Calculated properties

Formula & Symmetry & System & Method & Atomic volume [Å³/atom] & measured \\
\hline
MnSi & Pm-3m & no spin & DFT (r2SCAN) & 10.6 & MnSi (P213): volume = 11.82 Å³/atom (diffraction) \\
V$_2$CaP$_2$ & I4/mmm, tetragonal & - & DFT (r2SCAN) & 17.0 & - \\
LuNdCa$_2$Li$_2$F$_{12}$ & P3, trigonal & - & r2SCAN0 & 11.4 & - \\
Ni$_3$GeS$_5$ & P2$_1$, monoclinic & - & r2SCAN+rVV10 & 16.9 & - \\
AlSc$_2$MnO$_6$ & P$\bar{6}$m2, hexagonal & - & r2SCAN+U & 10.7 & - \\
LiVWO6 & Cm & - & DFT (r2SCAN) & 11.6 & - \\
Mg$_2$BaTe$_3$ & P$\bar{4}$m2, tetragonal & - & DFT (r2SCAN) & 35.0 & - \\
Mo$_5$N$_4$ & P6$_3$/mmc, hexagonal & - & DFT (r2SCAN) & 10.7 & - \\
Sc$_2$BiO$_5$ & P1, triclinic & - & r2SCAN+rVV10 & 12.8 & - \\
AuPdV & C2, monoclinic & - & DFT (r2SCAN) & 15.5 & - \\
magnesium metasilicate (MgSiO$_3$) & R$\bar{3}$, rhombohedral & treated as non-magnetic & DFT (r2SCAN) & 14.0 & MgSiO3 (Pbca): volume = 10.40 Å³/atom (diffraction) \\
TiAlScO$_5$ & Pnma, orthorhombic & - & DFT (r2SCAN) & 11.3 & - \\
AlMn$_2$Ti$_4$C$_5$ & P6$_3$/mmc, hexagonal & - & DFT (r2SCAN) & 10.6 & - \\
Sn$_3$Pb$_5$TiRb$_2$Cs$_{10}$S$_4$ & P2$_1$/m, monoclinic & - & r2SCAN+rVV10 & 43.4 & - \\
Zr$_2$N & C2/c, monoclinic & treated as non-magnetic & DFT (r2SCAN) & 16.2 & - \\
Lu$_4$O$_5$ & I2$_1$2$_1$2$_1$, orthorhombic & - & r2SCAN+rVV10 & 15.3 & - \\
CoLi$_2$P$_4$O$_{12}$ & P2/c, monoclinic & - & hybrid DFT (HSE06) & 13.7 & - \\
BiSn$_2$Al & P$\bar{3}$, trigonal & - & r2SCAN+rVV10 & 30.8 & - \\
Mn$_2$BN & P6$_3$/mmc, hexagonal & - & DFT (r2SCAN) & 8.9 & - \\
AlMn$_3$LaN$_4$ & P$\bar{4}$, tetragonal & - & DFT (r2SCAN) & 12.1 & - \\
Gd5Ru2O12 & C2/m & - & DFT (r2SCAN) & 13.6 & - \\
Mg$_9$Bi$_2$Te$_6$ & C2, monoclinic & - & r2SCAN+rVV10 & 33.5 & - \\
AgMn$_5$As$_2$ & Amm2, orthorhombic & - & r2SCAN+rVV10 & 16.0 & - \\
TiNiBaO$_4$ & I4/mmm, tetragonal & - & r2SCAN+U & 12.0 & - \\